crystal  symmetry  system  method  remark  result  experiment
Zn4SnSiO8  P2/m  -  TPSS  -  computed energy band gap 1.62 eV  -
NiAl3  R-3m  -  CHGNet 0.3.0 (machine-learned potential)  -  cell volume per atom 14.4 A^3/atom  -
SnCs$_{2}$Br$_{3}$I$_{3}$  #42  (001) biaxial strain, ε = +1.5%  DFT-HSE06  -  computed energy band gap 1.42 eV  unstrained SnCs2Br3I3 (cubic, Fm-3m): band gap = 1.43 eV
ordered Sn$_{0.2}$Si$_{0.8}$C  #82  -  PBE+D3  -  computed energy band gap 1.64 eV  -
AlGa$_{5}$P$_{6}$  #156  -0.5% [1$\bar{1}$00] uniaxial strain  DFT-PBEsol  -  computed energy band gap 1.29 eV  -
ordered Sn$_{0.5}$Ge$_{0.5}$  #186  -1.2% [0001] uniaxial strain  PW91  -  cell volume per atom 29.5 A^3/atom  -
PdSeS  P21/c  -  rev-vdW-DF2  -  formation energy -0.31 eV per atom  -
CuS$_{2}$  #63  P = 20 GPa  r²SCAN+rVV10  -  average DOS within approximately ±0.2 eV of the Fermi level 0.385 states/eV per atom  -
AlIn$_{2}$Sb$_{3}$  #119  -  DFT-r2SCAN  -  lattice parameter a 4.543 Å; length of lattice vector c 19.30 Å; ρ$_{calc}$ 5.185 g/cm³; mean distance to the closest neighbouring atom 2.763 Å  -
GaAu$_{3}$Ag$_{3}$Sb  #160  -  DFT-PBE  -  formation energy 0.02 eV per atom  -
YSc2AlN4  P4/mmm  -  MACE-MPA-0 (machine-learned potential)  -  Voigt–Reuss–Hill shear modulus 122.7 GPa; E$_{VRH}$ 300.4 GPa; stiffness matrix element C11 332.5 GPa; stiffness matrix element C12 59.63 GPa; stiffness matrix element C13 119.1 GPa; stiffness matrix element C33 394.1 GPa  -
ZrPbO$_{3}$  #99  (100) biaxial strain, ε = +1.2%  DFT-r2SCAN  -  energy relative to the unstrained structure 3.012 meV/atom; average in-plane stress (tensile positive) 2.638 GPa  -
HfSnS4  P2/m  -1.5% biaxial strain in the (100) plane  PBE+D3(BJ)  -  longest center-to-vertex distance in the S coordination polyhedron 2.619 Å; lattice strain perpendicular to the (100) planes 1.019 %  -
NbTi$_{2}$N$_{3}$  #164  (0001) biaxial strain, ε = +1.6%  PET-OMat-S (machine-learned potential)  -  energy relative to the unstrained structure 5.473 meV/atom; average in-plane stress (tensile positive) 5.315 GPa  -
orthorhombic NiSi  #62  -1% [010] uniaxial strain  DFT-PBEsol  -  lattice parameter a 5.160 Å; cell length b 3.282 Å; length of lattice vector c 5.573 Å; ρ$_{calc}$ 6.107 g/cm³; mean distance to the closest neighbouring atom 2.266 Å; shortest center-to-vertex distance in the Ni coordination polyhedron 2.266 Å  NiSi (Pnma): a = 5.182, b = 3.334, c = 5.619 Å (powder X-ray diffraction, on the paper's own axes); unstrained NiSi (B31 (MnP type), Pnma): density = 5.86 g/cm³
HgSb$_{3}$  #221  -  DFT (LDA)  doubtful: the cell is unstable against strain in DFT  stiffness matrix element C11 57.95 GPa; stiffness matrix element C12 73.48 GPa; stiffness matrix element C44 6.57 GPa  -
ordered Na$_{0.5}$Li$_{0.5}$BiO$_{3}$  #155  -  GW (G0W0 from PBE)  -  computed energy band gap 1.20 eV  -
wurtzite AlP  -  -  MACE-MPA-0+D3(BJ) (machine-learned potential)  -  cell volume per atom 20.2 A^3/atom  -
InAl$_{5}$As$_{3}$P$_{3}$  #1  +1.2% [100] uniaxial strain  SevenNet-0+D3(BJ) (machine-learned potential)  -  energy relative to the unstrained structure 0.927 meV/atom; stress along the uniaxial loading direction (positive for tension) 1.119 GPa  -
rock-salt PbSe  Fm-3m  -  DFT (LDA)  -  formation energy -0.53 eV per atom  formation enthalpy = -103 kJ/mol (cubic)
ZrS$_{2}$  #164  (0001) biaxial strain, ε = -1.5%  B3LYP  -  computed E$_{g}$^dir 2.662 eV  -
TaP  #109  -0.8% [100] uniaxial strain  DFT-r2SCAN  -  minimum optical phonon frequency ω$_{min}$ at the Γ point (imaginary modes negative) 141.3 cm-1  -
MnFe4  R-3m  -  MACE-MPA-0 (machine-learned potential)  -  formation energy 0.08 eV per atom  -
TaPb$_{2}$FeO$_{6}$  #225  +2% (111) biaxial strain, out-of-plane dimension fixed  DFT-PBEsol  doubtful  largest single-site spin moment (m$_{max}$) 4.008 μ_B; energy relative to the unstrained structure -41.23 meV/atom  unstrained TaPb2FeO6 (alloy, R3m): ordered moment = 3.08 μB (for Fe, 10 K, neutron powder diffraction)